Calculated properties

4H-GeC (P63mc), -3% uniaxial strain along [0001] | HSE06 | calculated smallest direct gap: 3.805 eV | hole mass (harmonic mean over directions): 0.374 m_e
PdSn4 (Ccce), +3% [100] uniaxial strain | r2SCAN (remark: doubtful) | energy relative to the unstrained cell: 5.417 meV/atom
wurtzite cadmium monosulfide, starting from the wurtzite structure | PBEsol (remark: doubtful) | mean electronic relative permittivity: 6.285 | long-wavelength refractive index (mean over directions): 2.507 [experiment: electronic permittivity 5.26, refractive index 2.5 (visible spectrum)]
ZnAl2O4 (zinc aluminate) (P-42m), same cell size and shape as CdAl2O4 | MACE-MPA-0 (machine-learned potential) | shear modulus (Hill average): 45.42 GPa | Young's modulus (Hill average): 112.5 GPa | elastic constant C11: 115.3 GPa | elastic constant C12: 80.75 GPa | elastic constant C13: 31.60 GPa | elastic constant C33: 130.2 GPa [experiment: unstrained ZnAl2O4 (Fd-3m): Young's modulus 282 GPa (polycrystal); unstrained ZnAl2O4 (gahnite, Fd-3m): shear modulus 95.1 GPa (Voigt-Reuss-Hill average, Brillouin scattering)]
thortveitite-type zinc pyrovanadate, -1.5% (001) biaxial strain | PBEsol (remark: doubtful: it relaxed to a cell whose proportions differ from the given one's by over 8%) | calculated smallest direct gap: 2.043 eV
Ni2AuIn4 (R-3m) | HSE06 (remark: doubtful: it includes the strain energy of another functional's geometry) | formation energy: -0.17 eV/atom
HfIrCuIn (F-43m) | HSE06 | calculated band gap: 0.00 eV
ZrTeSe4 (C2/m), -3% (100) biaxial strain | rev-vdW-DF2 | volume: 25.6 Å³/atom
PtZr3S6Se2 (R-3m), -1.6% [0001] uniaxial strain | PET-OMat-S (machine-learned potential) | volume: 23.3 Å³/atom
KMnVF6 (P312), ε_biax = -3% in the (0001) plane, all other strains zero | HLE16 | magnetic moment: 0.78 μB/atom
Mn6NiBi2 (P-62m) | PBEsol (remark: not the ground state) | formation energy: 0.49 eV/atom
Hf3Mo2Se9Te (P3m1), under 1 GPa | r2SCAN+rVV10 | volume: 23.1 Å³/atom
MnCu14Al (P4/mmm) | SevenNet-l3i5 (machine-learned potential) (remark: without LO-TO splitting) | highest zone-center phonon: 297 cm-1
SnSiGe2 (Amm2) | r2SCAN | lattice constant a: 4.110 Å | lattice constant b: 8.261 Å | lattice constant c: 11.71 Å | density: 4.881 g/cm³ | mean distance to the nearest neighbour: 2.473 Å
C3H6N10O3 (P1) | HSE06+D3(BJ) | calculated band gap: 2.30 eV
Ag2ZnSiSSe3 (Cm) | PBEsol (remark: doubtful) | hole mass (harmonic mean over directions): 0.373 m_e